crystal & space group & case & theory & remark & result & measured \\
\hline
monoclinic Bi$_{2}$Na$_{2}$S$_{3}$Te & #8 & under uniaxial strain of -0.8% in the [100] direction & DFT-PBE & - & atomic volume 26.5 Å3/atom & - \\
B2 PtSc & - & - & DFT (LDA) & - & N(E) within ~0.2 eV of E$_{F}$ 0.637 states/eV per atom; average v$_{F}$ 6.881 10⁵ m/s; Hill-averaged shear modulus G$_{H}$ 44.80 GPa; Hill Young's modulus E$_{H}$ 123.1 GPa; elastic stiffness constant C$_{11}$ 200.8 GPa; elastic stiffness constant C$_{12}$ 144.7 GPa & - \\
zinc-blende AlP & F-43m & - & DFT-r2SCAN & - & conduction-band effective mass 0.32 m_0 & - \\
trigonal Mo$_{3}$WS$_{6}$Se$_{2}$ & #156 & +1% (0001) biaxial strain & GFN1-xTB (tight binding) & doubtful: it relaxed to a cell whose proportions differ from the given one's by over 8% & atomic volume 18.3 Å3/atom & - \\
monoclinic Ge$_{6}$SSe$_{3}$Te$_{2}$ & #8 & - & DFT-PBE & - & hole effective mass (harmonic mean over directions) 0.094 m_0 & - \\
monoclinic Cu$_{3}$Au$_{2}$Co & #10 & -0.5% (001) biaxial strain & PET-OMat-S (machine-learned potential) & - & atomic volume 13.7 Å3/atom & - \\
tetragonal CaBeO$_{2}$ & #122 & - & DFT-PBEsol & - & hole effective mass (harmonic mean over directions) 1.259 m_0 & - \\
rhombohedral lanthanum aluminium oxide (LaAlO$_{3}$) & #148 & - & DFT (LDA) & doubtful & conduction-band effective mass 0.91 m_0 & - \\
cubic Nb$_{4}$CN$_{3}$ & #221 & keeping the Hf$_{4}$CN$_{3}$ lattice & DFT-PBE & - & mean nearest-neighbor separation 2.281 Å; average nearest-neighbor distance at the 6-coordinate Nb site 2.281 Å & - \\
trigonal TiVCSn & #156 & external pressure of 12 GPa & DFT-PBE & - & unit-cell edge length a 3.090 Å; c-axis lattice parameter 15.22 Å; D$_{calc}$ 6.060 g/cm^3; mean nearest-neighbor separation 2.186 Å; first-shell ⟨d⟩ at the Ti site 2.622 Å & - \\
tetragonal ordered Ge$_{0.25}$Si$_{0.75}$ & #115 & +1% (100) biaxial strain & DFT-PBEsol & - & E(ε) − E(0) 2.439 meV atom⁻¹; average of the two in-plane principal stresses (tension taken as positive) 1.885 GPa & - \\
InGaS2 & I4/mcm & started as P4/ncc & rev-vdW-DF2 & - & formation energy from the elements -0.68 eV/atom & - \\
rhombohedral ordered GeS$_{0.5}$Se$_{0.5}$ & #166 & - & DFT-PBEsol & - & formation energy from the elements -0.27 eV/atom & - \\
Be2Si & Fm-3m & -0.5% biaxial strain in the (001) plane & PW91 & - & N(E) within ~0.2 eV of E$_{F}$ 0.134 states/eV per atom & - \\
Zr2GeSiTe8 & Pmmm & - & MACE-MPA-0 (machine-learned potential) & - & atomic volume 31.4 Å3/atom & - \\
rhombohedral TiBi$_{2}$PbO$_{6}$ & #146 & - & DFT (LDA) & - & conduction-band effective mass 0.92 m_0 & - \\
Mn3SnC & Pm-3m & -2% biaxial strain in the (001) plane & DFT-PBE & - & net magnetic moment μ 0.60 μ_B/atom & unstrained Mn3SnC (perovskite, Pm-3m): saturation moment per atom = 0.42 μB (ferromagnetic, per Mn atom) \\
GeSc2Te4 & R-3m & - & rVV10 & - & D$_{calc}$ 5.301 g/cm^3; mean nearest-neighbor separation 2.934 Å; unit-cell edge length a 4.209 Å; c-axis lattice parameter 41.23 Å; average nearest-neighbor distance at the 6-coordinate Sc site 2.982 Å & - \\
In4Se3S & P3m1 & - & PET-OMAD-S+D3(BJ) (machine-learned potential) & - & elastic stiffness constant C$_{44}$ 12.55 GPa & - \\
monoclinic AlGa$_{2}$InSe$_{6}$ & #8 & - & DFT-PBEsol & - & first-shell ⟨d⟩ at the Se site 2.577 Å & - \\
rhombohedral VNbTa$_{2}$C$_{3}$ & #160 & external pressure of 5 GPa & DFT-PBEsol & - & ΔV/V$_{0}$ -1.764 % & - \\
NiZnO2 & P1 & - & rigid-ion Morse (force field) & doubtful: it relaxed to a cell whose proportions differ from the given one's by over 8% & θ$_{D}$ from the mean sound velocity 434.9 K & - \\
trigonal Al$_{4}$TeSe$_{2}$S & #156 & - & PBE+D3 & - & theoretical band gap E$_{g}$ 0.79 eV & - \\
chromium thiobromide (CrSBr) & - & free-standing 2D crystal, -1.2% in-plane uniaxial strain perpendicular to the shortest lattice vector & DFT-HSE06 & - & net magnetic moment μ 1.00 μ_B/atom & - \\
rhombohedral Co$_{2}$OS & #166 & AFM stacking of FM (11$\bar{2}$0) layers & DFT-PBEsol & - & D$_{calc}$ 6.854 g/cm^3; mean nearest-neighbor separation 2.125 Å & - \\
monoclinic As$_{3}$Sb & #6 & under uniaxial strain of -1.6% in the [001] direction & PET-OMat-S (machine-learned potential) & - & atomic volume 24.4 Å3/atom & - \\
Lu2TaNbO8 & P2 & -1.2% biaxial strain in the (010) plane & DFT-PBE & - & d$_{max}$ from Nb to its first coordination shell 1.986 Å; out-of-plane strain normal to (010) 1.816 % & - \\
rhombohedral Cd$_{2}$PI & #160 & under uniaxial strain of +1% in the [1$\bar{1}$00] direction & DFT (LDA) & - & atomic volume 29.6 Å3/atom & - \\
tetragonal AlGa$_{2}$P$_{3}$ & #119 & external pressure of 2 GPa & DFT-PBE & - & static dielectric constant κ 11.8 & - \\
cuprite-type disilver oxide & - & - & DFT-PBE & - & atomic volume 18.8 Å3/atom & volume = 17.50 Å³/atom (diffraction) \\
CdHgSSe & P3m1 & -1.6% uniaxial strain along [0001] & PBEsol+D3 & - & min. optical phonon freq. at Γ (imag. as negative) 27.89 1/cm & - \\
orthorhombic Ti$_{3}$SrBa$_{2}$O$_{9}$ & #65 & under uniaxial strain of -2.4% in the [100] direction & rigid-ion Morse (force field) & - & E(ε) − E(0) 5.740 meV atom⁻¹; applied uniaxial stress (σ > 0 for tension) -6.180 GPa & - \\